Calculated properties

formula, space group, case, functional, result, measured
rhombohedral Co3PtSi4, "R3, rhombohedral", -, GFN1-xTB (tight binding), shear modulus (Hill average) 50.97 GPa; Young's modulus (Hill average) 137.1 GPa; elastic constant C11 224.4 GPa; elastic constant C12 124.7 GPa; elastic constant C13 111.0 GPa; elastic constant C33 189.3 GPa, -
monoclinic MgV2O6, "C2/m, monoclinic", at 8 gigapascals, PET-MAD-S 1.6 (machine-learned potential), volume 10 Å³ per atom, MgV2O6 (C2/m) at ambient pressure: volume = 11.28 Å³/atom (diffraction)
hexagonal WMoCo6, "P-6m2, hexagonal", -, DFT (LDA), density of states within about 0.2 eV of the Fermi level 0.982 states/eV per atom; spin polarisation near the Fermi level -0.19 %; largest spin moment on one atom 0.163 μB, -
trigonal MgHg2SeTe2, "P3m1, trigonal", fixed MgCd2SeTe2 cell, DFT (r2SCAN), shear modulus (Hill average) 13.07 GPa; Young's modulus (Hill average) 35.69 GPa; elastic constant C11 65.56 GPa; elastic constant C12 36.12 GPa; elastic constant C13 30.71 GPa; elastic constant C33 70.32 GPa, -